Simulation summary

crystal & space group & observed & method & result \\
\hline
Pt$_3$Zn$_2$Ga & P$\bar{3}$m1 & - & DFT (r2SCAN) & unscreened Drude plasma frequency ħω_p 7.60 eV; minimum unscreened plasma energy over polarizations 7.38 eV; energy of the lowest plasmon mode 19.61 eV; plasmonic quality factor −ε$_1$/ε$_2$ at 633 nm 0.81; solar energy absorption of an opaque layer 31 %; VLT (10 nm film) 45 % \\
HfCu$_9$In$_2$ & R$\bar{3}$m & - & DFT (r2SCAN) & unscreened Drude plasma frequency ħω_p 4.40 eV; minimum unscreened plasma energy over polarizations 4.17 eV; energy of the lowest plasmon mode 12.81 eV; plasmonic quality factor −ε$_1$/ε$_2$ at 633 nm 0.74; solar energy absorption of an opaque layer 29 %; VLT (10 nm film) 24 % \\
Ag$_2$InBi$_2$ & P2$_1$/m & - & r2SCAN+rVV10 & unscreened Drude plasma frequency ħω_p 5.27 eV; minimum unscreened plasma energy over polarizations 4.80 eV; energy of the lowest plasmon mode 10.96 eV; plasmonic quality factor −ε$_1$/ε$_2$ at 633 nm 0.85; solar energy absorption of an opaque layer 24 %; VLT (10 nm film) 16 % \\
LaPd$_2$Sb$_2$ & P4/nmm & - & DFT (r2SCAN) & unscreened Drude plasma frequency ħω_p 3.89 eV; minimum unscreened plasma energy over polarizations 3.20 eV; energy of the lowest plasmon mode 11.82 eV; solar energy absorption of an opaque layer 45 %; VLT (10 nm film) 28 %; width of the photon-energy range with hyperbolic dispersion 0.00 eV \\
CeIrGeH & P$\bar{6}$m2 & - & DFT (r2SCAN) & unscreened Drude plasma frequency ħω_p 3.86 eV; minimum unscreened plasma energy over polarizations 1.55 eV; energy of the lowest plasmon mode 15.29 eV; plasmonic quality factor −ε$_1$/ε$_2$ at 633 nm 0.31; solar energy absorption of an opaque layer 43 %; VLT (10 nm film) 33 % \\
Ti$_2$Ni$_2$Ag & P4/mbm & - & DFT (r2SCAN) & unscreened Drude plasma frequency ħω_p 3.35 eV; minimum unscreened plasma energy over polarizations 3.06 eV; energy of the lowest plasmon mode 11.65 eV; solar energy absorption of an opaque layer 44 %; VLT (10 nm film) 19 %; width of the photon-energy range with hyperbolic dispersion 0.00 eV \\
Ti$_2$MoSn & P4/mmm & - & DFT (r2SCAN) & unscreened Drude plasma frequency ħω_p 3.40 eV; minimum unscreened plasma energy over polarizations 3.24 eV; energy of the lowest plasmon mode 17.77 eV; solar energy absorption of an opaque layer 43 %; VLT (10 nm film) 17 %; width of the photon-energy range with hyperbolic dispersion 0.00 eV \\
Y$_3$ScIn$_4$ & P4/mmm & - & DFT (r2SCAN) & unscreened Drude plasma frequency ħω_p 3.36 eV; minimum unscreened plasma energy over polarizations 2.77 eV; energy of the lowest plasmon mode 12.54 eV; plasmonic quality factor −ε$_1$/ε$_2$ at 633 nm 0.11; solar energy absorption of an opaque layer 40 %; VLT (10 nm film) 20 % \\
Y$_3$Ru$_3$Zn & Cmcm & - & DFT (r2SCAN) & unscreened Drude plasma frequency ħω_p 3.02 eV; minimum unscreened plasma energy over polarizations 2.71 eV; energy of the lowest plasmon mode 12.16 eV; plasmonic quality factor −ε$_1$/ε$_2$ at 633 nm 0.08; solar energy absorption of an opaque layer 42 %; VLT (10 nm film) 21 % \\
Y$_2$IrCuC & P4/mmm & - & DFT (r2SCAN) & unscreened Drude plasma frequency ħω_p 3.96 eV; minimum unscreened plasma energy over polarizations 3.86 eV; energy of the lowest plasmon mode 11.35 eV; solar energy absorption of an opaque layer 50 %; VLT (10 nm film) 33 %; width of the photon-energy range with hyperbolic dispersion 0.00 eV \\
MgRuGe & I4mm & - & DFT (r2SCAN) & unscreened Drude plasma frequency ħω_p 1.56 eV; minimum unscreened plasma energy over polarizations 1.43 eV; energy of the lowest plasmon mode 18.15 eV; interband absorption edge 0.95 eV; solar energy absorption of an opaque layer 51 %; VLT (10 nm film) 20 % \\
Pd$_5$ZnSi & P4/mmm & - & DFT (r2SCAN) & unscreened Drude plasma frequency ħω_p 5.61 eV; minimum unscreened plasma energy over polarizations 5.42 eV; plasmonic quality factor −ε$_1$/ε$_2$ at 633 nm 0.21; solar energy absorption of an opaque layer 38 %; VLT (10 nm film) 23 %; width of the photon-energy range with hyperbolic dispersion 0.00 eV \\
LaB$_2$C & R$\bar{3}$m & - & DFT (r2SCAN) & unscreened Drude plasma frequency ħω_p 3.63 eV; minimum unscreened plasma energy over polarizations 2.69 eV; energy of the lowest plasmon mode 15.65 eV; solar energy absorption of an opaque layer 57 %; VLT (10 nm film) 38 %; width of the photon-energy range with hyperbolic dispersion 0.00 eV \\
ScMg$_8$Au$_6$ & R$\bar{3}$ & - & DFT (r2SCAN) & unscreened Drude plasma frequency ħω_p 3.94 eV; minimum unscreened plasma energy over polarizations 3.63 eV; energy of the lowest plasmon mode 9.61 eV; plasmonic quality factor −ε$_1$/ε$_2$ at 633 nm 0.12; solar energy absorption of an opaque layer 36 %; VLT (10 nm film) 20 % \\
Hf$_3$NiPdAuAl$_3$ & P$\bar{6}$ & - & DFT (r2SCAN) & unscreened Drude plasma frequency ħω_p 2.89 eV; minimum unscreened plasma energy over polarizations 0.97 eV; energy of the lowest plasmon mode 16.11 eV; solar energy absorption of an opaque layer 44 %; VLT (10 nm film) 22 %; width of the photon-energy range with hyperbolic dispersion 0.26 eV \\
Ca$_4$Pd$_2$Zn$_3$ & C2/m & - & DFT (r2SCAN) & unscreened Drude plasma frequency ħω_p 3.70 eV; minimum unscreened plasma energy over polarizations 3.15 eV; energy of the lowest plasmon mode 10.28 eV; plasmonic quality factor −ε$_1$/ε$_2$ at 633 nm 1.2; solar energy absorption of an opaque layer 32 %; VLT (10 nm film) 46 % \\
TiMo5 & Cmmm & - & DFT (r2SCAN) & unscreened Drude plasma frequency ħω_p 7.09 eV; minimum unscreened plasma energy over polarizations 7.00 eV; energy of the lowest plasmon mode 11.12 eV; plasmonic quality factor −ε$_1$/ε$_2$ at 633 nm 0.09; solar energy absorption of an opaque layer 33 %; VLT (10 nm film) 14 % \\
Sc2GeSe & R-3m & - & DFT (r2SCAN) & unscreened Drude plasma frequency ħω_p 2.45 eV; minimum unscreened plasma energy over polarizations 2.26 eV; energy of the lowest plasmon mode 17.37 eV; solar energy absorption of an opaque layer 56 %; VLT (10 nm film) 35 %; width of the photon-energy range with hyperbolic dispersion 0.00 eV \\
Y8Si3AsTe4 & R-3m & - & r2SCAN+rVV10 & unscreened Drude plasma frequency ħω_p 2.72 eV; minimum unscreened plasma energy over polarizations 2.48 eV; energy of the lowest plasmon mode 0.70 eV; width Δ(ħω) of the transparency band above the plasmon 0.01 eV; solar energy absorption of an opaque layer 63 %; VLT (10 nm film) 41 % \\
Hf2RhGe2 & P4/mbm & - & DFT (r2SCAN) & unscreened Drude plasma frequency ħω_p 2.18 eV; minimum unscreened plasma energy over polarizations 1.41 eV; energy of the lowest plasmon mode 16.73 eV; solar energy absorption of an opaque layer 49 %; VLT (10 nm film) 23 %; width of the photon-energy range with hyperbolic dispersion 0.05 eV \\
V$_3$Fe$_5$ & Im$\bar{3}$m & - & DFT (r2SCAN) & unscreened Drude plasma frequency ħω_p 4.65 eV; energy of the lowest plasmon mode 7.11 eV; solar energy absorption of an opaque layer 41 %; VLT (10 nm film) 21 %; mean imaginary dielectric constant ε₂ due to interband transitions at wavelengths of 800 to 2500 nm 37 \\
MgZr4SnC2 & P-6m2 & - & DFT (r2SCAN) & unscreened Drude plasma frequency ħω_p 3.57 eV; minimum unscreened plasma energy over polarizations 1.61 eV; energy of the lowest plasmon mode 15.97 eV; plasmonic quality factor −ε$_1$/ε$_2$ at 633 nm 0.09; solar energy absorption of an opaque layer 47 %; VLT (10 nm film) 33 % \\
Sc2Mg3Ga3 & Pm & - & DFT (r2SCAN) & unscreened Drude plasma frequency ħω_p 4.01 eV; minimum unscreened plasma energy over polarizations 3.38 eV; energy of the lowest plasmon mode 13.50 eV; plasmonic quality factor −ε$_1$/ε$_2$ at 633 nm 0.04; solar energy absorption of an opaque layer 39 %; VLT (10 nm film) 19 % \\
Ag$_4$Bi$_3$GeTe$_8$ & R$\bar{3}$m & - & r2SCAN+rVV10 & unscreened Drude plasma frequency ħω_p 2.60 eV; minimum unscreened plasma energy over polarizations 2.48 eV; energy of the lowest plasmon mode 15.20 eV; solar energy absorption of an opaque layer 39 %; VLT (10 nm film) 6 %; width of the photon-energy range with hyperbolic dispersion 0.00 eV \\
Sr2Pd2Sb3 & Cmcm & - & r2SCAN+rVV10 & unscreened Drude plasma frequency ħω_p 2.77 eV; minimum unscreened plasma energy over polarizations 1.79 eV; energy of the lowest plasmon mode 12.78 eV; plasmonic quality factor −ε$_1$/ε$_2$ at 633 nm 0.20; solar energy absorption of an opaque layer 49 %; VLT (10 nm film) 39 % \\
TiCu$_3$Au$_4$ & Pmma & - & DFT (r2SCAN) & unscreened Drude plasma frequency ħω_p 3.34 eV; minimum unscreened plasma energy over polarizations 2.99 eV; solar energy absorption of an opaque layer 37 %; VLT (10 nm film) 18 %; width of the photon-energy range with hyperbolic dispersion 0.00 eV; mean imaginary dielectric constant ε₂ due to interband transitions at wavelengths of 800 to 2500 nm 47 \\
PdZn$_{15}$ & P$\bar{6}$m2 & - & DFT (r2SCAN) & unscreened Drude plasma frequency ħω_p 6.91 eV; minimum unscreened plasma energy over polarizations 6.86 eV; energy of the lowest plasmon mode 13.33 eV; plasmonic quality factor −ε$_1$/ε$_2$ at 633 nm 0.28; solar energy absorption of an opaque layer 26 %; VLT (10 nm film) 8 % \\
Fe$_2$Ni$_5$Ga & Fmmm & - & DFT (r2SCAN) & unscreened Drude plasma frequency ħω_p 5.40 eV; minimum unscreened plasma energy over polarizations 4.94 eV; energy of the lowest plasmon mode 12.31 eV; plasmonic quality factor −ε$_1$/ε$_2$ at 633 nm 0.29; solar energy absorption of an opaque layer 34 %; VLT (10 nm film) 19 % \\
ordered Ba$_{0.5}$Ca$_{0.5}$InSn & P$\bar{3}$m1 & - & DFT (r2SCAN) & unscreened Drude plasma frequency ħω_p 3.27 eV; minimum unscreened plasma energy over polarizations 3.13 eV; energy of the lowest plasmon mode 10.98 eV; solar energy absorption of an opaque layer 54 %; VLT (10 nm film) 27 %; width of the photon-energy range with hyperbolic dispersion 0.00 eV \\
YMg$_5$ & P$\bar{6}$2m & - & DFT (r2SCAN) & unscreened Drude plasma frequency ħω_p 4.13 eV; minimum unscreened plasma energy over polarizations 3.67 eV; energy of the lowest plasmon mode 10.99 eV; plasmonic quality factor −ε$_1$/ε$_2$ at 633 nm 0.46; solar energy absorption of an opaque layer 28 %; VLT (10 nm film) 19 % \\
Hf3Zr3IrSb2 & P-62m & - & DFT (r2SCAN) & unscreened Drude plasma frequency ħω_p 3.38 eV; minimum unscreened plasma energy over polarizations 1.83 eV; energy of the lowest plasmon mode 17.80 eV; solar energy absorption of an opaque layer 45 %; VLT (10 nm film) 22 %; width of the photon-energy range with hyperbolic dispersion 0.00 eV \\
Pd$_2$Si & P$\bar{6}$2m & plasma energy = 2.8 eV (Drude fit to optical constants) & DFT (r2SCAN) & unscreened Drude plasma frequency ħω_p 4.51 eV; minimum unscreened plasma energy over polarizations 4.22 eV; energy of the lowest plasmon mode 16.40 eV; solar energy absorption of an opaque layer 46 %; VLT (10 nm film) 21 %; width of the photon-energy range with hyperbolic dispersion 0.00 eV \\